DFT results

LDA predicts that SrCaRu2O6 [Imm2] has a D(E) averaged from about 0.2 eV below to about 0.2 eV above E_F of 0.858 states/eV per atom, a spin polarisation in the vicinity of the Fermi level of 2.56 % and a largest single-site spin moment (m_max) of 0.335 Bohr magnetons.
When unstrained AlRu (B2, Pm-3m) is measured, the Young's modulus is 267 GPa. PBEsol predicts that AlRu [Pm-3m] (lattice fixed to that of HfRu) has a D(E) averaged from about 0.2 eV below to about 0.2 eV above E_F of 1.077 states/eV per atom, a Fermi velocity averaged over the Fermi surface of 4.323 10⁵ m/s, a Hill shear modulus of 51.85 GPa, an E_VRH of 123.3 GPa, a second-order elastic constant C11 of 125.1 GPa and a second-order elastic constant C12 of 36.66 GPa.
rSCAN gives NbSe2Te2W [P3m1] (under biaxial strain of -3% in the (0001) plane) a D(E) averaged from about 0.2 eV below to about 0.2 eV above E_F of 0.699 states/eV per atom.
PBEsol+D3 predicts that Cu6MgZn [P4/mmm] (biaxially strained by +1.6% in the (110) plane, cell otherwise fixed) has a D(E) averaged from about 0.2 eV below to about 0.2 eV above E_F of 0.301 states/eV per atom.
r2SCAN predicts that AlAu3LaSi [P2/m] (lattice fixed to that of LaAu3GaAl) has a D(E) averaged from about 0.2 eV below to about 0.2 eV above E_F of 0.355 states/eV per atom.
r2SCAN+rVV10 predicts that a sheet of NbMoS3Se (+1.5% uniaxial strain along a shortest lattice vector, other dimensions held) has a D(E) averaged from about 0.2 eV below to about 0.2 eV above E_F of 0.400 states/eV per atom.
PBE gives Ag3Al [I4/mmm] a D(E) averaged from about 0.2 eV below to about 0.2 eV above E_F of 0.323 states/eV per atom and a Fermi velocity averaged over the Fermi surface of 10.54 10⁵ m/s.
AM05 predicts that Mo2TaW3 [Amm2] (shear strain of +2.25% between the [100] and [001] directions) has a D(E) averaged from about 0.2 eV below to about 0.2 eV above E_F of 0.436 states/eV per atom.
As measured, ZrC (Fm-3m) has a shear modulus of 166 GPa (isotropic average), a Young's modulus of 414 GPa (cubic), a C11 of 472 GPa (rock salt, single crystal) and a C12 of 98.7 GPa (rock salt, single crystal). PBE gives rock-salt zirconium monocarbide [Fm-3m] a D(E) averaged from about 0.2 eV below to about 0.2 eV above E_F of 0.154 states/eV per atom, a Fermi velocity averaged over the Fermi surface of 5.645 10⁵ m/s, a Hill shear modulus of 163.5 GPa, an E_VRH of 394.0 GPa, a second-order elastic constant C11 of 462.1 GPa and a second-order elastic constant C12 of 102.6 GPa.
revPBE gives CoGeNiSi [P21/m] (under biaxial strain of -2% in the (010) plane) a D(E) averaged from about 0.2 eV below to about 0.2 eV above E_F of 0.396 states/eV per atom, a total energy per atom referenced to zero strain of 3.616 meV per atom and a direction-averaged in-plane stress σ_ip (positive for tension) of -1.933 GPa.
PBE predicts that N5NbZr4 [Immm] has a D(E) averaged from about 0.2 eV below to about 0.2 eV above E_F of 0.373 states/eV per atom.
As measured, unstrained NiFe (alloy, Fm-3m) has an ordered moment of 2.6 μB (for Fe, neutron diffuse scattering). PBE predicts that NiFe [Cm] (-2% biaxial strain in the (001) plane) has a D(E) averaged from about 0.2 eV below to about 0.2 eV above E_F of 0.814 states/eV per atom, a spin polarisation in the vicinity of the Fermi level of -58.93 %, a largest single-site spin moment (m_max) of 2.680 Bohr magnetons, a total energy per atom referenced to zero strain of 7.763 meV per atom and a direction-averaged in-plane stress σ_ip (positive for tension) of -5.367 GPa.
PBE gives NbN [Fm-3m] a D(E) averaged from about 0.2 eV below to about 0.2 eV above E_F of 0.465 states/eV per atom and a Fermi velocity averaged over the Fermi surface of 8.381 10⁵ m/s.
rVV10 gives MoSTe3V [P3m1] (remark: doubtful) a D(E) averaged from about 0.2 eV below to about 0.2 eV above E_F of 0.199 states/eV per atom and a spin polarisation in the vicinity of the Fermi level of -29.65 %.
PBE gives rutile WO2 [P42/mnm] (remark: doubtful) a D(E) averaged from about 0.2 eV below to about 0.2 eV above E_F of 0.311 states/eV per atom.
PBE gives CoMnSe2Zr2 [R3m] (remark: doubtful) a D(E) averaged from about 0.2 eV below to about 0.2 eV above E_F of 0.064 states/eV per atom.